First-principles data

Compound, Symmetry, Method, Heat of formation [eV atom⁻¹], experimental value
scandium(III) bromide, "P63/mmc, no. 194", r2SCAN+rVV10, -1.82, ScBr3 (R-3): formation enthalpy -751 kJ/mol (298 K)
NaCl-type scandium(II) oxide, -, r2SCAN+rVV10, -3.19, -
HfNiRh2, P4/mmm, r2SCAN, -0.71, -
L12 ScAl3, Pm-3m, r2SCAN+rVV10, -0.48, "formation enthalpy -174 kJ/mol (L12 ordered cubic, 300 K)"
SnAl2Ti5, "I4/mmm, no. 139", r2SCAN, -0.38, -
Nb2Se, "C2/m, no. 12", r2SCAN+rVV10, -0.64, -
Sn11ReO24, Pmmm, HSEsol, -1.75, -
CrTiC2, "R-3m, no. 166", PBEsol, -0.43, -